Compound & Space group & System & Functional & V/N [Å3/atom] & observed \\
\hline
Al1 N1 Sn1 & P3m1 & - & r²SCAN+rVV10 & 15.7 & - \\
Al3 Cu1 O5 & P2$_{1}$/m & - & r²SCAN & 9.7 & - \\
O5 Pd2 Si1 Zn1 & P2/m & - & r²SCAN & 12.3 & - \\
FeIn4Si5 & P3m1 & - & r²SCAN & 20.8 & - \\
C1 F1 N1 Si2 & P3m1 & - & r²SCAN & 11.3 & - \\
MnO2 & Pbcn & - & r²SCAN+U & 9.1 & MnO2 (P42/mnm): volume 9.26 Å³/atom (diffraction) \\
Bi2 Cd2 Li1 Na3 O1 & Immm & - & r²SCAN+rVV10 & 22.1 & - \\
Ga1 Li3 S4 Zn1 & Cm & no spin & r²SCAN & 18.6 & - \\
RuPd3P5 & P21/c & - & r²SCAN+rVV10 & 15.7 & - \\
VWSi2 & P1 & - & r²SCAN & 13.2 & - \\
Ge9 Sc15 Si1 & P6$_{3}$mc & no spin & r²SCAN & 20.0 & - \\
Cr$_{2}$Se$_{3}$ (dichromium triselenide) & C2/c & - & r²SCAN+rVV10 & 20.0 & Cr2Se3 (R-3): volume 19.49 Å³/atom (diffraction) \\
Cu1 P1 & P2$_{1}$/c & no spin & r²SCAN+rVV10 & 14.2 & - \\
Co1 Cr1 Er1 Si2 & P4/mmm & - & r²SCAN & 15.3 & - \\
Cu1 Ga1 O1 & I4/mmm & - & r²SCAN & 14.4 & - \\
F2 Nb1 Se1 & P$\bar{1}$ & - & r²SCAN+rVV10 & 18.4 & - \\
Hf1 Nb2 O7 & Pnna & - & r²SCAN+rVV10 & 12.2 & - \\
Fe1 O4 Rb1 Si1 & P312 & - & r²SCAN & 16.0 & - \\
B4 Cd1 Hf3 & P$\bar{6}$m2 & - & r²SCAN & 12.9 & - \\
Ag1 F8 Sb1 & P$\bar{1}$ & - & optB86b-vdW & 14.2 & - \\
Mg1 Mn1 Ni1 O4 & Pmma & - & r²SCAN+U & 10.2 & - \\
Mg1 O6 Sn1 Zr2 & Ibca & - & r²SCAN+rVV10 & 13.5 & - \\
Ge1 N4 Zr2 & P2/m & - & r²SCAN & 12.8 & - \\
Au1 Bi1 O5 S1 & P2$_{1}$/c & - & r²SCAN+rVV10 & 14.7 & - \\